Relaxed structures from a DFT study of As on O's site in ZnInGaO4 (R3m); ordered model, (1 Ga + 3 Zn)-coordinated O site, neutral

They can include metastable forms, forms that only their symmetry keeps from distorting, and reference structures, such as a clean host or a free molecule. Many lattices were held, and may come from another functional.

A supercell with the defect (1 As, 9 Ga, 9 In, 35 O and 9 Zn atoms, net moment 1 μB), relaxed in r2SCAN:
63
Lattice="-4.9757 -8.6182 0 -9.9514 0 0 3.3171 -3.8303 -8.603" pbc="T T T"
Zn -6.616 -9.561 -8.59
As -3.305 -7.636 -8.281
O -8.301 -10.53 -8.076
O 0.059 -7.666 -8.053
O 1.647 -4.79 -8.055
O -1.636 -4.715 -8.05
O -4.953 -10.556 -8.046
O -1.616 -10.609 -8.021
O -6.645 -7.62 -8.049
O -5.028 -4.693 -8.022
O -6.635 -9.572 -6.193
Ga -11.617 -10.56 -6.052
Ga -8.298 -10.531 -6.107
Ga -4.984 -10.544 -6.07
O -9.968 -9.57 -6.103
Ga -9.959 -7.658 -6.068
Ga -6.65 -7.656 -6.07
O -8.31 -6.702 -6.079
O -1.612 -6.673 -6.063
Ga -8.305 -4.792 -6.061
Ga -5.006 -4.771 -6.052
Ga -1.663 -4.789 -6.069
O -6.668 -3.844 -6.057
O -3.324 -3.84 -6.102
O -0.008 -3.841 -6.074
Ga -3.335 -7.665 -5.961
O -3.322 -9.656 -5.903
O -5.054 -6.659 -5.91
O -3.303 -1.903 -4.168
O -9.985 -7.658 -4.112
O -6.689 -7.731 -4.135
O -3.289 -7.638 -4.084
O -8.306 -4.792 -4.111
O -1.678 -4.812 -4.112
O -4.992 -4.734 -4.098
O -6.599 -1.95 -4.097
O -0.092 -1.922 -4.134
In -13.286 -9.583 -3.152
In -9.953 -9.563 -3.099
In -8.324 -6.72 -3.097
In -4.996 -6.708 -3.149
In -9.985 -3.844 -3.099
In -3.31 -3.832 -3.098
In -6.658 -9.586 -3.031
In -11.612 -6.7 -2.96
In -6.646 -3.834 -2.992
O -6.645 -5.841 -2.092
O -8.385 -2.828 -2.091
O -4.896 -2.823 -2.051
O -11.631 -8.646 -1.993
O -8.313 -8.624 -1.985
O -4.978 -8.616 -2.023
O -9.944 -5.737 -1.965
O -3.355 -5.743 -1.993
O -1.676 -2.883 -1.985
Zn -6.57 -6.052 -0.156
Zn -8.547 -2.636 -0.162
Zn -4.611 -2.649 -0.16
Zn -5.005 -8.623 -0.064
Zn -11.629 -8.621 -0.027
Zn -8.276 -8.595 -0.029
Zn -3.337 -5.752 -0.026
Zn -1.64 -2.863 -0.028

A supercell with the defect (1 As, 25 Ga, 25 In, 99 O and 25 Zn atoms, net moment 1 μB), relaxed in r2SCAN:
175
Lattice="-8.2929 -4.7879 8.603 0 9.5758 8.603 -8.2929 4.7879 -8.603" pbc="T T T"
Ga -9.949 3.833 -6.082
Ga -6.633 3.836 -6.085
O -8.291 4.789 -6.123
Ga -8.289 6.7 -6.085
O -9.939 3.84 -4.137
O -6.644 3.842 -4.139
O -8.29 6.686 -4.138
In -9.962 1.901 -3.106
In -6.622 1.9 -3.117
In -11.627 4.784 -3.104
In -4.952 4.781 -3.122
In -9.957 7.679 -3.118
In -6.628 7.683 -3.125
In -13.267 1.916 -3.018
In -3.316 1.912 -3.021
In -8.292 4.784 -3.01
In -8.295 10.536 -3.022
O -8.29 2.782 -2.091
O -10.024 5.79 -2.082
O -6.553 5.793 -2.09
O -11.592 2.882 -1.988
O -4.991 2.88 -1.998
O -8.293 8.601 -2
Zn -6.254 5.986 -0.188
Zn -8.236 2.542 -0.139
Zn -10.226 5.988 -0.146
Zn -13.262 0.009 -0.005
Zn -3.317 0.002 -0.004
Zn -14.918 2.872 -0.006
Zn -11.565 2.895 -0.011
Zn -5.001 2.877 -0.02
Zn -8.297 8.602 -0.021
As -8.263 4.813 0.317
O -13.248 1.929 0.546
O -3.32 1.922 0.546
O -4.901 4.805 0.547
O -8.29 10.533 0.546
O -6.578 1.797 0.571
O -9.944 1.854 0.56
O -11.645 4.826 0.555
O -6.575 7.744 0.552
O -10.024 7.782 0.57
Ga -11.605 -0.964 2.526
Ga -8.291 -0.969 2.543
Ga -4.975 -0.968 2.533
O -13.259 0.005 2.515
O -9.949 -0.02 2.525
O -6.632 -0.032 2.546
O -3.322 0.003 2.514
Ga -13.242 1.931 2.507
Ga -9.94 1.896 2.544
Ga -6.631 1.887 2.546
Ga -3.334 1.927 2.509
O -14.919 2.878 2.517
O -11.576 2.894 2.467
O -4.997 2.891 2.474
O -1.658 2.877 2.516
Ga -14.932 4.794 2.525
Ga -11.62 4.808 2.546
Ga -4.966 4.8 2.54
Ga -1.649 4.792 2.526
O -13.283 5.755 2.517
O -3.302 5.752 2.516
Ga -13.277 7.668 2.542
Ga -9.974 7.682 2.547
Ga -6.618 7.668 2.541
Ga -3.311 7.664 2.536
O -11.637 8.638 2.545
O -8.289 8.593 2.473
O -4.958 8.631 2.523
Ga -11.62 10.543 2.533
Ga -8.291 10.515 2.508
Ga -4.966 10.541 2.528
O -9.953 11.488 2.514
O -6.63 11.491 2.515
O -6.582 5.778 2.579
O -8.285 2.787 2.668
Ga -8.315 4.779 2.654
O -10.025 5.8 2.656
O -13.23 1.937 4.444
O -3.35 1.936 4.447
O -8.291 10.491 4.443
O -11.596 -0.976 4.479
O -8.295 -0.964 4.499
O -4.978 -0.975 4.487
O -9.987 1.896 4.509
O -6.595 1.895 4.51
O -14.936 4.81 4.477
O -11.642 4.769 4.509
O -8.289 4.794 4.534
O -4.962 4.781 4.499
O -1.651 4.807 4.477
O -13.275 7.66 4.498
O -9.95 7.702 4.509
O -6.633 7.676 4.499
O -3.314 7.66 4.491
O -11.627 10.54 4.486
O -4.955 10.532 4.478
In -8.292 2.851 5.541
In -9.97 5.758 5.547
In -8.293 -2.876 5.565
In -9.95 -0.007 5.567
In -6.631 -0.007 5.564
In -11.61 2.872 5.581
In -4.974 2.873 5.575
In -13.273 5.749 5.567
In -3.316 5.749 5.559
In -6.622 5.753 5.57
In -14.929 8.619 5.565
In -11.614 8.625 5.564
In -8.292 8.62 5.575
In -4.972 8.618 5.557
In -1.658 8.618 5.566
O -9.951 -1.917 6.629
O -6.635 -1.916 6.629
O -11.619 0.948 6.623
O -8.291 0.955 6.625
O -4.967 0.951 6.625
O -13.281 3.827 6.621
O -9.942 3.835 6.618
O -6.641 3.83 6.623
O -3.31 3.833 6.614
O -14.928 6.704 6.63
O -11.612 6.706 6.627
O -8.296 6.698 6.625
O -4.972 6.705 6.628
O -1.663 6.702 6.628
O -13.269 9.575 6.629
O -9.954 9.585 6.623
O -6.628 9.578 6.614
O -3.32 9.572 6.628
Zn -8.291 -4.786 8.601
Zn -9.948 -1.92 8.597
Zn -11.532 0.97 8.586
Zn -8.283 0.969 8.592
Zn -5.021 0.972 8.589
Zn -9.935 3.839 8.585
Zn -6.65 3.836 8.591
Zn -13.21 3.901 8.583
Zn -3.383 3.902 8.578
Zn -14.928 6.711 8.598
Zn -11.592 6.708 8.594
Zn -8.295 6.686 8.593
Zn -4.989 6.699 8.597
Zn -1.658 6.706 8.599
Zn -9.959 9.527 8.587
Zn -6.611 9.491 8.578
O -8.286 -2.866 9.156
O -9.923 -0.007 9.161
O -6.644 -0.003 9.16
O -11.596 2.881 9.158
O -8.294 2.875 9.169
O -4.991 2.884 9.165
O -9.949 5.741 9.17
O -6.639 5.742 9.17
O -13.258 5.779 9.163
O -3.327 5.779 9.168
O -14.918 8.624 9.156
O -11.617 8.611 9.162
O -8.29 8.597 9.166
O -4.955 8.597 9.168
O -1.66 8.62 9.157
O -8.291 0.965 11.114
Ga -8.294 2.875 11.145
O -9.949 3.831 11.129
O -6.641 3.832 11.132
Ga -9.95 5.742 11.146
Ga -6.637 5.743 11.148
O -11.6 6.701 11.116
O -8.294 6.695 11.133
O -4.986 6.698 11.124
O -8.295 2.87 13.099
O -9.955 5.743 13.1
O -6.632 5.745 13.102
O -8.294 4.787 15.233

A supercell with the defect (1 As, 9 Ga, 9 In, 35 O and 9 Zn atoms, net moment 1 μB), relaxed in HSE06:
63
Lattice="-4.9688 -8.6062 0 -9.9376 0 0 3.3125 -3.825 -8.6122" pbc="T T T"
Zn -6.591 -9.541 -8.601
As -3.296 -7.63 -8.262
O -8.271 -10.509 -8.067
O -1.597 -10.591 -8.018
O -4.934 -10.537 -8.041
O -6.621 -7.606 -8.045
O 0.069 -7.649 -8.049
O 1.658 -4.779 -8.049
O -5.006 -4.682 -8.018
O -1.621 -4.709 -8.047
O -6.611 -9.553 -6.175
Ga -8.271 -10.511 -6.102
Ga -4.961 -10.524 -6.066
O -9.94 -9.551 -6.095
Ga -9.931 -7.642 -6.065
Ga -6.626 -7.64 -6.066
O -8.284 -6.688 -6.073
O -1.591 -6.656 -6.054
Ga -8.28 -4.78 -6.057
Ga -4.985 -4.762 -6.05
Ga -1.646 -4.778 -6.065
O -3.305 -3.831 -6.095
O 0.005 -3.83 -6.068
Ga -11.587 -10.54 -6.05
O -6.644 -3.835 -6.049
O -3.302 -9.642 -5.909
Ga -3.312 -7.649 -5.945
O -5.033 -6.644 -5.915
O -3.289 -1.898 -4.162
O -6.662 -7.711 -4.129
O -9.954 -7.646 -4.105
O -3.276 -7.626 -4.079
O -8.283 -4.783 -4.108
O -1.663 -4.797 -4.106
O -4.97 -4.728 -4.093
O -6.579 -1.939 -4.092
O -0.072 -1.913 -4.129
In -13.254 -9.567 -3.144
In -9.927 -9.546 -3.098
In -8.298 -6.707 -3.098
In -4.976 -6.693 -3.141
In -9.958 -3.833 -3.1
In -3.294 -3.822 -3.098
In -6.635 -9.568 -3.039
In -11.58 -6.685 -2.968
In -6.625 -3.826 -3.001
O -6.624 -5.823 -2.098
O -8.355 -2.824 -2.098
O -4.886 -2.82 -2.055
O -11.601 -8.625 -2
O -8.286 -8.61 -1.992
O -4.959 -8.601 -2.027
O -9.918 -5.725 -1.975
O -3.332 -5.733 -1.999
O -1.662 -2.871 -1.992
Zn -6.544 -6.048 -0.159
Zn -8.522 -2.624 -0.166
Zn -4.586 -2.638 -0.165
Zn -4.985 -8.608 -0.059
Zn -11.598 -8.603 -0.024
Zn -8.253 -8.577 -0.027
Zn -3.316 -5.739 -0.025
Zn -11.56 -2.857 -0.026

A supercell with the defect (1 As, 9 Ga, 9 In, 35 O and 9 Zn atoms, net moment 1 μB), relaxed in PBEsol:
63
Lattice="-4.9748 -8.6167 0 -9.9497 0 0 3.3166 -3.8296 -8.5971" pbc="T T T"
Zn -6.605 -9.557 -8.579
As -3.281 -7.621 -8.278
O -8.288 -10.525 -8.066
O -1.6 -10.6 -8.013
O -4.943 -10.55 -8.036
O 0.079 -7.665 -8.045
O -6.633 -7.618 -8.039
O 1.662 -4.783 -8.044
O -5.011 -4.688 -8.014
O -1.622 -4.703 -8.042
O -6.621 -9.566 -6.185
Ga -8.283 -10.526 -6.096
Ga -4.969 -10.539 -6.058
O -9.953 -9.564 -6.092
Ga -9.942 -7.652 -6.058
Ga -6.637 -7.65 -6.057
O -8.295 -6.694 -6.069
O -1.597 -6.667 -6.066
Ga -1.649 -4.784 -6.06
O -3.31 -3.837 -6.092
O 0.006 -3.837 -6.064
Ga -11.601 -10.554 -6.041
Ga -3.324 -7.663 -5.953
Ga -8.288 -4.785 -6.048
Ga -4.992 -4.768 -6.042
O -6.652 -3.839 -6.048
O -3.308 -9.655 -5.894
O -5.043 -6.653 -5.901
O -3.289 -1.899 -4.156
O -9.971 -7.651 -4.101
O -6.675 -7.724 -4.122
O -3.275 -7.632 -4.078
O -8.288 -4.786 -4.097
O -1.663 -4.81 -4.103
O -4.979 -4.73 -4.085
O -6.585 -1.947 -4.084
O -0.077 -1.918 -4.122
In -13.27 -9.578 -3.143
In -9.937 -9.556 -3.089
In -8.309 -6.713 -3.085
In -4.982 -6.702 -3.139
In -9.969 -3.84 -3.089
In -3.295 -3.828 -3.089
In -6.643 -9.58 -3.021
In -11.597 -6.695 -2.951
In -6.63 -3.829 -2.975
O -6.629 -5.833 -2.075
O -8.367 -2.824 -2.077
O -11.616 -8.64 -1.988
O -8.298 -8.617 -1.978
O -4.962 -8.61 -2.016
O -9.929 -5.732 -1.956
O -3.341 -5.739 -1.987
O -1.66 -2.879 -1.978
O -4.88 -2.818 -2.041
Zn -4.991 -8.616 -0.06
Zn -6.56 -6.044 -0.138
Zn -8.536 -2.635 -0.148
Zn -4.591 -2.642 -0.146
Zn -11.614 -8.615 -0.024
Zn -8.257 -8.589 -0.025
Zn -3.322 -5.747 -0.024
Zn -11.574 -2.854 -0.024
